We ran r2SCAN on Fr$_2$Ni$_3$S$_4$ (No. 69) (remark: doubtful) and found that its hole effective mass m$_h$* harmonically averaged over directions is 2.232 m₀.
We ran MACE-MPA-0+D3(BJ) (machine-learned potential) on an I dopant on a S site (IS) (site 1 of 3) in Ga$_2$In$_2$S$_3$Te (No. 156) (on 1 of 12 sublattice sites) and found that its substitution energy is 0.4 eV.
When an I dopant on a Cl site (ICl) (next to 1 Cu) in Cl$_6$Cs$_2$CuPd (No. 139) (on 1 of 24 sublattice sites) is calculated with PBEsol, the density of states N(E) averaged over approximately E$_F$ ± 0.4 eV is 0.237 states/eV per atom.
When hexagonal diamond Si (No. 194) is calculated with TM, the calculated VBM–CBM gap is 0.4 eV. Experimentally, it has an optical gap of 1.2 eV (4H, single crystal).
When an O dopant on a N site (ON) (site 2 of 8) in AlGa$_2$In$_5$N$_8$ (No. 156) (on 1 of 24 sublattice sites) is calculated with r2SCAN, the substitution energy is -2.2 eV.
We ran r2SCAN+D3(BJ) on a sheet of In3GaSe4 (Cm) (2 layers) and found that its average nearest-neighbor distance ⟨d$_{NN}$⟩ is 2.570 Å, its separation of the outermost nuclei along the surface normal is 13.69 Å and its mean spacing of neighbouring layers is 8.387 Å.
When the (001) facet of O$_6$Ta$_2$Ti (No. 136) (d$_{slab}$ = 8.9 Å) is calculated with r2SCAN, the ionisation energy is 4.4 eV.
When Al$_5$Ba$_2$SnSr$_3$ (No. 187) is calculated with r2SCAN, the a is 5.925 Å and the c-axis lattice parameter is 10.95 Å.
When IrPtSc$_2$ (No. 123) is calculated with LDA (remark: doubtful), the density of states N(E) averaged over approximately E$_F$ ± 0.2 eV is 0.472 states/eV per atom.
When BaFeMnP$_2$ (No. 119) is calculated with r2SCAN, the magnetic moment per atom is 1.1 μ_B/atom.
When Cu$_3$S$_8$Ti$_3$ (No. 166) is calculated with r2SCAN, the density of states N(E) averaged over approximately E$_F$ ± 0.4 eV is 0.371 states/eV per atom.
When a Br dopant on a Cl site (BrCl) in At$_2$Cl$_2$Cs$_2$Sn (No. 139) (on 1 of 10 sublattice sites) is calculated with PBEsol, the substitution energy is 0.3 eV.
We ran r2SCAN on M'-GdO$_4$Ta and found that its magnetic moment per atom is 1.2 μ_B/atom. Measurements on GdO4Ta (C2/c) find a saturation moment per atom of 1.147 μB (powder, saturating magnetisation at 2 K and 9 T).
We ran r2SCAN on the (001) surface of ScCu2Si (Cmcm) (6.3 Å film) and found that its E$_{vac}$ − E$_F$ is 3.9 eV.
When CuMn$_2$Pb$_3$Sc$_3$ (No. 38) is calculated with N12, the magnetic moment per atom is 0.7 μ_B/atom.
We ran LDA on the (11-20) surface of Ni2CuAl2 (R3m) (5.3 Å film) and found that its calculated VBM–CBM gap is 0.0 eV.
We ran r2SCAN on P substituting for S in Cd4MnS4Se (I-4) (25% P) and found that its calculated widest gap in the density of states around E$_F$ is 0.608 eV and its calculated highest occupied to lowest unoccupied eigenvalue gap is 0.000 eV.
We ran LDA on a neutral Ga-on-Se antisite defect (GaSe) (site 5 of 8) in Al$_4$Ga$_3$InSe$_8$ (No. 156) (simulation box of 48 atoms) (remark: doubtful: the moment doesn't fit the electron count, so bands are partly filled on this k-mesh) and found that its total spin moment per cell is 0.755 μB and its largest local magnetic moment (spin contribution) is 0.190 μB.
We ran PBEsol on a neutral O vacancy defect (Va$_\text{O}$) (site 1 of 2) in O$_6$Ti$_2$V (No. 136) (simulation box of 36 atoms) and found that its total spin moment per cell is 6 μB and its largest local magnetic moment (spin contribution) is 1.066 μB.
We ran r2SCAN on the (010) facet of Cd$_3$LiO$_4$Rb (No. 8) (d$_{slab}$ = 3.7 Å) and found that its ionisation energy is 3.6 eV.
We ran r2SCAN+rVV10 on GeSnV (No. 153) and found that its formation energy per atom is 0.0 eV per atom.
When a neutral Ti vacancy defect (VTi) (site 3 of 4) in GeSb$_7$Ti$_4$ (No. 6) (simulation box of 24 atoms) is calculated with HSE06, the density of states N(E) averaged over approximately E$_F$ ± 0.4 eV is 0.381 states/eV per atom.
When Cu$_2$La$_3$Ni$_7$ (No. 12) is calculated with vdW-DF, the density of states N(E) averaged over approximately E$_F$ ± 0.4 eV is 0.672 states/eV per atom.
We ran PBEsol on Zr3Fe (P4/mmm) and found that its longitudinal sound velocity v$_l$ (polycrystalline) is 4.779 km/s, its aggregate shear-wave velocity V$_S$ is 2.352 km/s and its Debye temperature from elastic wave velocities is 296.5 K.